First-principles data

1. Co5Al4Ge (P4/mmm): DFT-LDA mean density of states in a window of roughly ±0.2 eV centred on EF 0.653 states/eV per atom, highest spin moment of any atom 0.265 Bohr magnetons
2. MoNiCuAl (P4mm, #99): r²SCAN mean density of states in a window of roughly ±0.2 eV centred on EF 0.480 states/eV per atom, mean Fermi speed 4.940 10⁵ m/s
3. LaFe₂Ge (P6₃/mmc, #194): r²SCAN mean density of states in a window of roughly ±0.2 eV centred on EF 0.739 states/eV per atom, spin polarisation in the vicinity of the Fermi level -47.48 %, Voigt–Reuss–Hill shear modulus 36.57 GPa, Hill-averaged Young's modulus 95.34 GPa, C11 183.8 GPa, C12 68.44 GPa
4. RuPtP (F-43m), -1% biaxial strain in the (110) plane: rev-vdW-DF2 mean density of states in a window of roughly ±0.2 eV centred on EF 0.343 states/eV per atom, mean Fermi speed 8.428 10⁵ m/s
5. Ni2CuSn (Fm-3m), -3% biaxial strain in the (111) plane: r2SCAN+SOC mean density of states in a window of roughly ±0.2 eV centred on EF 0.497 states/eV per atom, mean Fermi speed 6.592 10⁵ m/s, total energy per atom referenced to zero strain 24.68 meV/atom, direction-averaged in-plane stress σip (positive for tension) -10.38 GPa
6. IrRu4Ag (P3m1), on the lattice of IrCo4Ag: GGA-PBEsol mean density of states in a window of roughly ±0.2 eV centred on EF 0.735 states/eV per atom, Voigt–Reuss–Hill shear modulus 218.1 GPa, Hill-averaged Young's modulus 575.9 GPa, C11 900.0 GPa, C12 369.2 GPa, C13 336.9 GPa
7. L21 Co₂FeAl, +1.6% biaxial strain in the (110) plane: r²SCAN mean density of states in a window of roughly ±0.2 eV centred on EF 0.338 states/eV per atom, mean Fermi speed 5.246 10⁵ m/s, spin polarisation in the vicinity of the Fermi level 10.36 %, highest spin moment of any atom 2.967 Bohr magnetons, orbital moment of the most magnetic element 0.038 Bohr magnetons, total energy per atom referenced to zero strain 7.766 meV/atom; vs experiment: CoFe0.5Al0.5 (Pm-3m): ordered moment 2.68 μB (film, 10 nm, for Fe, 300 K, XMCD sum rules)
8. La₂TiZnTa₂O₂ (P-4m2, #115): r²SCAN mean density of states in a window of roughly ±0.2 eV centred on EF 1.268 states/eV per atom
9. Co4ZnGaN2 (P-6m2): MS0 mean density of states in a window of roughly ±0.2 eV centred on EF 0.360 states/eV per atom
10. ZrSi2 (Cmcm), +2% biaxial strain in the (010) plane: DFT-LDA mean density of states in a window of roughly ±0.2 eV centred on EF 0.261 states/eV per atom
11. VGeO₄ (I-4, #82): DFT-LDA mean density of states in a window of roughly ±0.2 eV centred on EF 0.495 states/eV per atom, spin polarisation in the vicinity of the Fermi level 94.84 %, highest spin moment of any atom 0.847 Bohr magnetons
12. Sc3Ru2Ga (P4/mmm), +2% biaxial strain in the (001) plane, other dimensions held: TM mean density of states in a window of roughly ±0.2 eV centred on EF 0.500 states/eV per atom, total energy per atom referenced to zero strain 12.07 meV/atom, direction-averaged in-plane stress σip (positive for tension) 5.572 GPa